{"formula": "trigonal MgCePt2P2", "sg": "P-3m1", "xc": "r2SCAN", "cell volume per atom [A^3/atom]": 18.1}
{"formula": "beta-tetrathiafulvalene (C6H4S4)", "case": "P = 3 GPa", "experimental value": "C6H4S4 (P-1) at ambient pressure: volume = 14.46 Å³/atom (100 K, diffraction)", "xc": "r²SCAN+D3(BJ)", "cell volume per atom [A^3/atom]": 12.2}
{"formula": "monoclinic Mo4CrW5Co2", "sg": "C2/m", "xc": "PBEsol", "cell volume per atom [A^3/atom]": 14.7}
{"formula": "tetragonal Nb5CuAl4", "sg": "P4/mmm", "case": "-0.8% isotropic strain within the (110) plane", "xc": "PBEsol", "cell volume per atom [A^3/atom]": 16.0}
{"formula": "orthorhombic TaWCo6", "sg": "Pmm2", "case": "+1% isotropic strain within the (001) plane", "xc": "EAM (force field)", "cell volume per atom [A^3/atom]": 12.3}
{"formula": "ZrMnGe", "sg": "I4/mmm", "case": "+1.5% uniaxial strain along [001]", "xc": "SCAN", "remark": "doubtful", "cell volume per atom [A^3/atom]": 16.5}
{"formula": "hexagonal Ba5Ga5Sn", "sg": "P-6m2", "xc": "r2SCAN", "cell volume per atom [A^3/atom]": 31.2}
{"formula": "tetragonal YScMg6", "sg": "P4/mmm", "xc": "PBEsol", "cell volume per atom [A^3/atom]": 23.6}
{"formula": "CdLaAu2Zn2", "sg": "P-3m1", "case": "+0.75% uniaxial strain along [11-20]", "xc": "HSE06", "cell volume per atom [A^3/atom]": 21.1}
{"formula": "tetragonal RbKMgSnTe4", "sg": "P4222", "xc": "MACE-MPA-0 (machine-learned potential)", "cell volume per atom [A^3/atom]": 36.1}
{"formula": "monoclinic MnPt2Co3", "sg": "C2/m", "xc": "r2SCAN", "remark": "doubtful", "cell volume per atom [A^3/atom]": 13.3}
{"formula": "monoclinic CH6N4O4", "sg": "P21/c", "case": "P = 2 GPa", "experimental value": "CH6N4O4 (P21/c) at ambient pressure: volume = 9.09 Å³/atom (296 K, diffraction)", "xc": "HSE06+D3", "cell volume per atom [A^3/atom]": 8.1}
{"formula": "SrTiN2O8", "sg": "C2/c", "xc": "r2SCAN", "cell volume per atom [A^3/atom]": 11.5}
{"formula": "orthorhombic Fe4Ni3Mn", "sg": "Pmmm", "xc": "r2SCAN", "remark": "doubtful", "cell volume per atom [A^3/atom]": 11.7}
{"formula": "rhombohedral Ti3MoN4", "sg": "R-3m", "case": "+1% isotropic strain within the (0001) plane", "xc": "GFN1-xTB (tight binding)", "cell volume per atom [A^3/atom]": 9.8}
{"formula": "hexagonal WTiCrC3", "sg": "P-6m2", "case": "P-6m2 chemical order, 14% hetero-pairs", "xc": "PBEsol", "cell volume per atom [A^3/atom]": 9.6}
{"formula": "tetragonal Cs2AgCuBr6", "sg": "I4/mmm", "case": "+2% isotropic strain within the (001) plane", "xc": "vdW-DF-cx", "cell volume per atom [A^3/atom]": 30.7}
{"formula": "orthorhombic MnSn6", "sg": "Cmcm", "case": "P = 4 GPa", "xc": "SevenNet-l3i5 (machine-learned potential)", "cell volume per atom [A^3/atom]": 23.4}
{"formula": "monoclinic Zr3TaC2", "sg": "C2/m", "xc": "r2SCAN", "cell volume per atom [A^3/atom]": 16.3}
{"formula": "orthorhombic Mo3RuIrPt", "sg": "Amm2", "xc": "r2SCAN", "cell volume per atom [A^3/atom]": 14.9}
{"formula": "alpha-niobium dioxide", "case": "+1% isotropic strain within the (001) plane", "experimental value": "unstrained NbO2 (I41/a): volume = 11.72 Å³/atom (diffraction)", "xc": "r2SCAN", "cell volume per atom [A^3/atom]": 11.9}
{"formula": "orthorhombic InGaNAs", "sg": "Pmm2", "xc": "r2SCAN", "cell volume per atom [A^3/atom]": 18.8}
{"formula": "triclinic C12H12N2Te2", "sg": "P-1", "case": "+3% axial strain in the [001] direction", "experimental value": "unstrained C12H12N2Te2 (P-1): volume = 11.63 Å³/atom (93 K, diffraction)", "xc": "r²SCAN+D3(BJ)", "cell volume per atom [A^3/atom]": 11.4}
{"formula": "tetragonal ZnSnBi2", "sg": "I-42d", "xc": "r2SCAN", "cell volume per atom [A^3/atom]": 34.7}
{"formula": "triclinic C23H11F5O2S2", "sg": "P-1", "experimental value": "volume = 11.21 Å³/atom (293 K, diffraction)", "xc": "rVV10", "cell volume per atom [A^3/atom]": 10.5}
{"formula": "tetragonal In2AlSe4", "sg": "I-4", "case": "-1.5% isotropic strain within the (001) plane", "xc": "PBEsol", "cell volume per atom [A^3/atom]": 28.1}
{"formula": "monoclinic Sr2HfSe4", "sg": "P21/m", "xc": "HSE06", "cell volume per atom [A^3/atom]": 31.0}
{"formula": "Ag3Au3O4", "sg": "R-3m", "case": "+2.4% uniaxial strain along [0001]", "xc": "MACE-MPA-0 (machine-learned potential)", "cell volume per atom [A^3/atom]": 17.7}
{"formula": "SrBi2SnO6", "sg": "R3", "case": "-2.4% biaxial strain in the (10-10) plane", "xc": "HSE06", "cell volume per atom [A^3/atom]": 16.6}
{"formula": "orthorhombic W2V2CN3", "sg": "Cmmm", "xc": "PBEsol", "cell volume per atom [A^3/atom]": 9.4}
{"formula": "CsTlVF2Br4", "sg": "I-4m2", "xc": "SevenNet-0 (machine-learned potential)", "cell volume per atom [A^3/atom]": 32.0}
{"formula": "tetragonal lithium oxide", "sg": "P42/mnm", "experimental value": "Li2O (Fm-3m): volume = 8.22 Å³/atom (diffraction)", "xc": "rigid-ion Morse (force field)", "cell volume per atom [A^3/atom]": 10.0}